Simulation summary

Compound	Space group	Case	Theory	Remark	Atomic volume [Å^3/atom]	experiment
CuScTe2	I-42d	-	r²SCAN+SOC	-	30	-
rhombohedral Ba₂FeLi	R3m	-	GGA-PBEsol	not the ground state	36	-
rhombohedral ordered Hg₀.₄Zn₀.₆Se₀.₈Te₀.₂	R3m	-	SevenNet-l3i5+D3(BJ) (machine-learned potential)	-	26	-
orthorhombic ordered K₀.₅Na₀.₅Mg₀.₂₅Zn₀.₇₅P	Fmm2	uniaxial strain ε = +2% along [100]	GGA-PBEsol	-	21	-
trigonal HfSn₂Te₆	P3̄m1	-	rev-vdW-DF2	-	33	-
NaAgYInI6	R3	-	r²SCAN	-	40	-
triclinic HgSc₂SeTe₃	P1	-	r²SCAN	-	35	-
cubic CaCd₃	Pm3̄m	-	PBEsol+D3(BJ)	-	22	-
HfZrSnSe6	P312	-	vdW-DF-C09	-	25	-
fcc Ir	Fm-3m	-0.8% uniaxial strain along [110]	vdW-DF-cx	-	14	unstrained Ir (Fm-3m): volume = 14.15 Å³/atom (diffraction)
rhombohedral AlNb₃SnW₃	R3	-	OFR2	-	17	-
rhombohedral ordered Cd₀.₂Zn₀.₈S₀.₆Te₀.₄	R3m	-	GGA-PBEsol	-	24	-
monoclinic AgCu₂Ir	P2/m	-	BLYP	-	15	-
orthorhombic Al₂GaSb₃	Imm2	-	GGA-PBEsol	-	29	-
Zr3AuAl3Si2	P-62m	-	HSE12s+SOC	-	17	-
tetragonal Al₅PtTaTi	P4/mmm	-	SevenNet-l3i5 (machine-learned potential)	-	16	-